With SOGGA, we obtain for the W_{Mo} defect in tetragonal TaVMoRu (#99) (1 in 8) (remark: doubtful: it includes the strain energy of another functional's geometry) a substitution energy of 0.17 eV.

Calculations on the (100) surface of tetragonal IrPd3 (#139) (7.8 Å film) with DFT-PBEsol yield a work function of 5.34 eV.

Experimentally, undoped Ba5Ta4O15 (P-3m1) has a band gap of 3.98 eV (powder, UV-vis diffuse reflectance). With DD-r2SCANH, we obtain for the Sn_{Ta} defect (3-fold site) in trigonal Ba5Ta4O15 (#164) (1 in 4) a calculated widest gap near the Fermi level of 2.805 eV, a calculated gap between filled and empty levels of 0.000 eV, a net spin moment of the cell of 1 μB and a largest spin moment on one atom of 0.325 μB.

Calculations on tetragonal Ca3Ga2O6 (#139) with r2SCAN+D3(BJ)-ATM yield a calculated smallest direct gap of 3.184 eV.

With SevenNet-0 (machine-learned potential), we obtain for the Pb_{Zr} defect in rhombohedral Hf3Zr3NbN8 (#166) (1 in 6) a substitution energy of 5.75 eV.

With B3PW91, we obtain for the Cd_{In} defect in orthorhombic ordered In0.25Al0.75N (#65) (1 in 4) (remark: doubtful: the k-mesh, or the interpolation on it, may be too coarse) a calculated widest gap near the Fermi level of 3.153 eV, a net spin moment of the cell of 0.997 μB and a largest spin moment on one atom of 0.121 μB.

With DFT (r2SCAN), we obtain for Ag2GeSeTe2 (Cmc21) a formation energy of -0.12 eV per atom.

Calculations on tetragonal Y10CdAg (#139) with hybrid DFT (HSE06) yield a formation energy of -0.07 eV per atom.

Calculations on a (11-20) slab of NbInS2 (about 8 Å thick, with V for the outermost Nb) with DFT-PBEsol yield a density of states within about 0.2 eV of the Fermi level of 0.666 states/eV per atom, a spin polarisation near the Fermi level of 58.80 % and a largest spin moment on one atom of 1.230 μB.

Calculations on the (001) surface of BiMnO3 (Pnma) (8.1 Å film) with PET-OMat-S (machine-learned potential) yield a surface energy of 0.66 J/m².

With DFT (r2SCAN), we obtain for TlNi3O6 (C2/m) an elastic Debye temperature of 315.5 K.

Calculations on orthorhombic Pd5Pt3Si (#44) with DFT (r2SCAN) yield a volume of 14.7 Å³ per atom.

Calculations on the (110) surface of cubic uranium monoarsenide (#221) (9.8 Å film) with HSEsol yield a density of states within about 0.2 eV of the Fermi level of 0.343 states/eV per atom and a spin polarisation near the Fermi level of 45.31 %.

With DFT (r2SCAN), we obtain for monoclinic BaSrBi4O12 (#12) a volume of 16.8 Å³ per atom.

Calculations on the (110) surface of tetragonal WCr4 (#87) (4.6 Å film) with DFT (r2SCAN) yield a work function of 3.95 eV.

With DFT (r2SCAN), we obtain for the (001) surface of FePd2Ni6 (C2/m) (10.8 Å film) a density of states within about 0.2 eV of the Fermi level of 0.977 states/eV per atom, a spin polarisation near the Fermi level of -68.69 % and a largest spin moment on one atom of 3.272 μB.

With DFT (LDA), we obtain for Ti substituting for In in wolframite-type InVO4 (P2/c) (1 in 4) a net spin moment of the cell of 1 μB and a largest spin moment on one atom of 0.757 μB.

Calculations on the neutral V_{Nb} defect in tetragonal TiTaNb2Co8 (#115) (24-atom cell) with PBEsol+DMFT yield a largest lasting moment of a d shell in the paramagnet of 0.344 μB and a largest instantaneous moment of a d shell of 1.765 μB.

With DFT-PBEsol, we obtain for the (100) surface of tetragonal FeRhCo2 (#119) (3.6 Å film) a work function of 4.74 eV.

With PBEsol0, we obtain for the Be_{Cu} defect (site 1 of 2) in triclinic Cu3Nb2O8 (#2) (1 in 6) (remark: not the ground state) a calculated gap between filled and empty levels of 3.484 eV, a net spin moment of the cell of 5 μB and a largest spin moment on one atom of 0.750 μB.

Calculations on the (100) surface of tetragonal La4InTe3 (#139) (16.0 Å film) with DFT-PBEsol yield a calculated band gap of 0.00 eV.

Calculations on the (100) surface of tetragonal TiRhPtZn (#119) (10.0 Å film) with DFT (r2SCAN) yield a surface energy of 2.37 J/m².

With DFT (r2SCAN), we obtain for monoclinic ordered Sn1.5Ge3.5C (#8) a density of states within about 0.4 eV of the Fermi level of 0.145 states/eV per atom.

Calculations on the Sn_{Ga} defect in monoclinic CsGaS3 (#14) (1 in 8) with DFT-PBEsol yield a substitution energy of 1.84 eV.

Calculations on the neutral Ta_{Fe} defect in cubic Ta3Fe (#223) (32-atom cell, Fe-rich) with hybrid DFT (HSE06) (remark: doubtful: it includes the strain energy of another functional's geometry) yield a formation energy of -1.02 eV.

With hybrid DFT (HSE06), we obtain for tetragonal Y4Zn4AlPb (#83) (remark: doubtful: it includes the strain energy of another functional's geometry) a formation energy of -0.48 eV per atom.

Calculations on tetragonal TiPt2Cu (#139) with DFT-PBEsol yield a bulk modulus of 232 GPa.

Calculations on orthorhombic Cu4Mg2SiGeS8 (#38) with DFT (LDA) (remark: doubtful: it includes the strain energy of another functional's geometry) yield a formation energy of -0.73 eV per atom.

With r2SCAN+D3(BJ), we obtain for triclinic TaW3S7Te (#1) a lattice constant a of 3.255 Å, a lattice constant b of 5.625 Å and a lattice constant c of 12.99 Å.

Calculations on the (001) surface of orthorhombic nickel monogermanide (#62) (8.6 Å film) with DFT-PBEsol yield a work function of 4.55 eV.

Calculations on the Cd_{Fe} defect in tetragonal La2FeAlO6 (#87) (1 in 4) with hybrid DFT (HSE06) (remark: not the ground state) yield a calculated widest gap near the Fermi level of 1.413 eV, a calculated gap between filled and empty levels of 1.333 eV, a net spin moment of the cell of 14 μB and a largest spin moment on one atom of 4.141 μB.

With r2SCAN+rVV10, we obtain for the Cl_{S} defect in orthorhombic ordered GeS0.5Se0.5 (#31) (12.5% Cl) a lattice constant a of 3.692 Å, a lattice constant b of 10.77 Å, a lattice constant c of 4.485 Å, a mean distance from the doped site to its 3 nearest neighbours of 2.740 Å and a change in volume per atom of 0.004 %.